Computed values

Calculations on ScVO4 in C2/m with DFT-HSE06 yield a calculated min. direct gap of 3.947 eV. Experimentally, ScVO4 (I41/amd) has an optical gap of 3.49 eV (77 K, lowest band of the luminescence excitation spectrum). Calculations on Ag2InGaTeSe3 in P1 with HISS yield an electron band mass of 0.12 m_e. With DFT-HSE06, we obtain for LiGaF4 in Cmmm a calculated min. direct gap of 8.047 eV. With DFT-HSE06, we obtain for Sr5CaAg4Zn2 in C2/m (pressure: 2 GPa) a calculated energy band gap of 0.00 eV. Calculations on CoNiCuAl3 in P3m1 with DFT-PBEsol yield a c33 of 317.8 GPa, a c44 of 65.49 GPa, a Drude ħω_p (rms average over x, y and z) of 4.971 eV, an ωp (basal plane) of 5.121 eV, a bare c-axis plasma frequency ωp,c of 4.656 eV and a directionally averaged resistivity–mean free path product of 11.56 10⁻¹⁶ Ω m². With DFT-PBEsol, we obtain for LiIrTe2 in R-3m an electron band mass of 0.47 m_e. Calculations on AuSn in P-6m2 with WC yield an electronic density of states near the Fermi level (within about 0.2 eV) of 0.432 states/eV per atom and a mean Fermi speed of 10.65 10⁵ m/s. With MS-PBEl, we obtain for B2 NiAl in Pm-3m a volume per atom of 11.9 Å^3/atom. Measurements on NiAl (Pm-3m) find a volume of 11.96 Å³/atom (diffraction). Calculations on ZnTe in P63mc (pressure: 4 GPa) with DFT-HSE06 yield a volumetric strain of -6.931 %. Calculations on HfZnCuAl in F-43m with DFT-PBEsol (remark: without LO-TO splitting) yield a top zone-centre optical mode of 246 cm^-1. With DFT (LDA), we obtain for hcp Rh (pressure: 4 GPa) an electronic density of states near the Fermi level (within about 0.2 eV) of 1.531 states/eV per atom, a Drude ħω_p (rms average over x, y and z) of 8.781 eV, an ωp (basal plane) of 8.221 eV, a bare c-axis plasma frequency ωp,c of 9.805 eV, a directionally averaged resistivity–mean free path product of 3.578 10⁻¹⁶ Ω m² and an ab-plane ρ × λ of 4.408 10⁻¹⁶ Ω m². As measured, Rh (Fm-3m) has a product of resistivity and mean free path of 4.5 10⁻¹⁶ Ω m² (film, by Fuchs' model, Fuchs-Sondheimer fit of resistivity against thickness). As measured, Rh (Fm-3m) at ambient pressure has a plasma energy of 4.16 eV (from infrared Drude fit, optical) and a plasma energy of 5.19 eV (from infrared Drude fit, optical). Calculations on Hf4P in Pm-3m with DFT (LDA) yield a frequency of the lowest Γ-point optical mode (negative values denote imaginary frequencies) of -57.37 cm^-1. With r²SCAN50, we obtain for Cd5Hg3S8 in P3m1 (-2% biaxial strain in the (0001) plane) a calculated energy band gap of 3.66 eV. Calculations on InAl4As4Sb in R3m with DFT (LDA) yield a bulk elastic modulus of 66 GPa. Calculations on In6P3SbAs2 in Cm with GFN1-xTB (tight binding) (remark: without LO-TO splitting) yield a top zone-centre optical mode of 338 cm^-1. Calculations on W4Mo3 in R3m with EAM (force field) yield a frequency of the lowest Γ-point optical mode (negative values denote imaginary frequencies) of 137.6 cm^-1.